DFT results

formula & symmetry & system & functional & volume [Å³/atom] & observed \\
\hline
Cd$_{2}$MgS$_{2}$Se & Imm2 & at 3 GPa & r2SCAN-L & 24 & - \\
ordered GaAs$_{0.4}$Sb$_{0.6}$ & I$\bar{4}$m2 & - & r2SCAN meta-GGA & 26 & - \\
high-temperature tetragonal niobium oxyphosphate & - & (100) in-plane biaxial strain of -0.8% & HSE06 hybrid DFT & 12 & unstrained NbPO5 (P4/n): volume = 11.97 Å³/atom (diffraction) \\
BaCdSe$_{4}$Ti & P4/nbm & - & DFT-LDA & 29 & - \\
Sc3IrPt2 & C2/m & - & r2SCAN meta-GGA & 17 & - \\
O$_{9}$Se$_{4}$ & R$\bar{3}$ & - & r2SCAN+D3(BJ)-ATM & 13 & - \\
ordered Ta$_{0.4}$Nb$_{0.6}$ & Fmmm & - & r2SCAN+SOC & 18 & - \\
ordered Ga$_{0.5}$Al$_{0.5}$P & P$\bar{4}$m2 & - & PBEsol+D3(BJ) & 20 & - \\
AcN$_{4}$VZn$_{2}$ & I$\bar{4}$2m & +2% [001] uniaxial strain & r2SCAN+rVV10+SOC & 13 & - \\
MoNiSi$_{2}$ & P4/nmm & - & PET-OMAD-S (machine-learned potential) & 13 & - \\
In4GaN5 & R3m & - & DFT (PBEsol) & 15 & - \\
TaVW$_{2}$ & Imm2 & - & DFT (PBEsol) & 15 & - \\